Task: estimate the AMSET without the carriers' screening of phonons (r2SCAN's bands fitted to HSE06's, with spin-orbit coupling) result for half-Heusler LuNiSb.
Answer: p-type carrier mobility at room temperature computed with AMSET 574 cm2/V·s, p-type PF_max (AMSET, 300 K) 28.7 μW/(cm K²), AMSET-predicted Seebeck coefficient α at nh = 10¹⁹ cm⁻³ and T = 300 K 221 μV/K, figure of merit zT at room temperature and optimal hole doping, using an assumed value of κl 0.50, AMSET hole mobility along the second-best axis at room temperature 574 cm2/V·s and intrinsic hole–polar-phonon scattering rate at room temperature 9.8 per ps
Measurements on LuNiSb (F-43m) find a hole mobility of 107 cm²/(V s) (polycrystal, 300 K, Hall mobility, Hall coefficient and conductivity).